{"formula": "MgP2", "sg": "Pna21", "xc": "r2SCAN meta-GGA", "remark": "no self-trapped carrier was found", "hole self-trapping energy [eV]": 0.00}
{"formula": "La4Ge7", "sg": "No. 20", "case": "(110) slab", "xc": "r2SCAN meta-GGA", "surface energy [J/m2]": 0.7}
{"formula": "Al4RhCeSi2", "sg": "No. 123", "xc": "r2SCAN meta-GGA", "theoretical band gap [eV]": 0.0, "experimental value": "band gap 0 eV (a metal, no gap)"}
{"formula": "WSrN3", "sg": "No. 14", "xc": "r2SCAN meta-GGA", "volume [Å³/atom]": 15}
{"formula": "iron antimonate (FeSbO4)", "sg": "No. 65", "xc": "r²SCAN+U", "volume [Å³/atom]": 11}
{"formula": "FeTaGe", "sg": "No. 62", "xc": "DFT (PBEsol)", "formation energy [eV/atom]": -0.4}
{"formula": "BiNi2La2", "sg": "No. 65", "case": "(010) slab", "xc": "the study of adsorption in HSE06+D4 (starting from r²SCAN's structures)", "adsorption energy of OH by HSE06+D4 [eV]": -1.40, "adsorption energy of Cl by HSE06+D4 [eV]": -2.35, "adsorption energy of Cl less that of OH by HSE06+D4 [eV]": -0.95}
{"formula": "CdKAs", "sg": "No. 129", "case": "temperature: 300", "xc": "r²SCAN+rVV10", "lattice thermal conductivity in its best direction at 300 K by the Boltzmann equation in r2SCAN [W/(m K)]": 2.46, "mean lattice thermal conductivity with one isotope of each element at 300 K by the Boltzmann equation in r2SCAN [W/(m K)]": 2.09, "share of the heat-carrying phonons' scattering that is by four-phonon collisions at 300 K by the Boltzmann equation in r2SCAN [%]": 7.3, "free path beyond which half of the heat is carried at 300 K by the Boltzmann equation in r2SCAN [nm]": 21.0, "lattice thermal conductivity along a at 300 K by the Boltzmann equation in r2SCAN [W/(m K)]": 2.46, "lattice thermal conductivity along b at 300 K by the Boltzmann equation in r2SCAN [W/(m K)]": 2.46}
{"formula": "Co2Nd5O12", "sg": "No. 12", "xc": "r2SCAN meta-GGA", "remark": "4f moments left out; the magnetic order is undecided", "largest atomic moment [μB]": 1.05, "magnetisation [T]": 0.13, "size of the spin polarisation at Fermi level [%]": 100, "lead of parallel spins over the best other order [meV per magnetic atom]": 0.0}
{"formula": "ScAgBa2O4", "sg": "No. 123", "xc": "G0W0 from r²SCAN (with r²SCAN's spin-orbit coupling added)", "theoretical least direct gap by G0W0 with spin-orbit coupling [eV]": 3.51, "theoretical excess of the least direct gap over the band gap by G0W0 with spin-orbit coupling [eV]": 0.17}
{"formula": "Cu2CdSiTeS3", "sg": "Cm", "case": "(111) surface", "xc": "HSE06, as a correction to r²SCAN+rVV10", "remark": "a learned potential puts a cut that couldn't be used 0.12 J/m² lower", "ionisation energy by HSE06 [eV]": 5.71, "electron affinity by HSE06 [eV]": 3.97}
{"formula": "SnSiTe3", "sg": "No. 162", "case": "(0001) slab", "xc": "r²SCAN+rVV10", "work function [eV]": 4.9}
{"formula": "Ti4Cr2Ba2O13", "sg": "No. 12", "xc": "r²SCAN+U", "magnetic moment [μB/atom]": 0.0}
{"formula": "In26SbN27", "sg": "F-43m", "xc": "r²SCANh", "formation energy [eV/atom]": 0.0}
{"formula": "V3Ti2Li3O10", "sg": "No. 2", "xc": "r²SCAN+U", "magnetic moment [μB/atom]": 0.0}
{"formula": "Nb3K2Br9", "sg": "No. 12", "case": "(021) slab", "xc": "r²SCAN+rVV10", "surface energy [J/m2]": 0.2}
{"formula": "Co32Ge8Si24H", "sg": "Cm", "case": "no spin", "xc": "r2SCAN meta-GGA", "density [g/cm³]": 6.93, "cohesive energy [eV/atom]": 4.84, "states at Fermi level [per eV per atom]": 0.526}
{"formula": "MnCdTeO6", "sg": "No. 149", "xc": "r²SCAN+U", "remark": "the magnetic order is undecided", "largest atomic moment [μB]": 2.62, "magnetisation [T]": 0.33, "lead of parallel spins over the best other order [meV per magnetic atom]": 0.0}
{"formula": "Zn6Au4La", "sg": "No. 187", "case": "(30-31) slab", "xc": "r2SCAN meta-GGA", "surface energy [J/m2]": 1.1}
{"formula": "Mn2P5O16", "sg": "No. 13", "xc": "r2SCAN meta-GGA", "bulk modulus [GPa]": 50}
{"formula": "Cu7Li3P4", "sg": "No. 12", "xc": "r2SCAN meta-GGA", "shear modulus [GPa]": 40, "Young's modulus [GPa]": 105}
{"formula": "SrZnO2", "sg": "Pnma", "case": "(012) surface", "xc": "r²SCAN+rVV10", "surface energy [J/m2]": 1.3}
{"formula": "Pu2Pt3", "sg": "Cmce", "xc": "r2SCAN meta-GGA", "density [g/cm³]": 16.83, "energy above competing phases [meV/atom]": 47, "cohesive energy [eV/atom]": 5.69, "states at Fermi level [per eV per atom]": 0.43}
{"formula": "Hf3Ba4O10", "sg": "No. 139", "xc": "r²SCAN+rVV10", "elongation of the equilibrium shape": 1, "flatness of the equilibrium shape": 1.73, "share of the equilibrium shape on its main form of face [%]": 48, "mean surface energy of the equilibrium shape [J/m²]": 1.07, "formation energy of a 5 nm particle [eV per atom]": -3.483, "sphericity of the equilibrium shape": 0.827}
{"formula": "ZrSrTeO6", "sg": "No. 149", "xc": "r2SCAN meta-GGA", "magnetic moment [μB/atom]": 0.0}
{"formula": "GaSc4S2", "sg": "No. 63", "case": "(023) slab", "xc": "r2SCAN meta-GGA", "work function [eV]": 3.4}
{"formula": "Ga3MgTb", "sg": "No. 63", "case": "(010) slab", "xc": "r2SCAN meta-GGA", "work function [eV]": 3.9}
{"formula": "Mn2LaSr3O8", "sg": "No. 38", "case": "V_O^{0}", "xc": "r2SCAN meta-GGA", "change of the net moment by a vacancy [μB]": 2}
{"formula": "L12 YPd3", "sg": "Pm-3m", "case": "(111) surface", "xc": "DFT (PBEsol)", "work function [eV]": 4.2}
{"formula": "Fe4Pd5", "sg": "I4/mmm", "case": "(211) surface", "xc": "r2SCAN meta-GGA", "work function [eV]": 4.4}
{"formula": "TlCu2Sm2", "sg": "No. 127", "xc": "r2SCAN meta-GGA", "bulk modulus [GPa]": 71}
{"formula": "La4Au", "sg": "I4/m", "xc": "DFT (PBEsol)", "density [g/cm³]": 8.10, "energy above competing phases [meV/atom]": 37, "states at Fermi level [per eV per atom]": 1.28}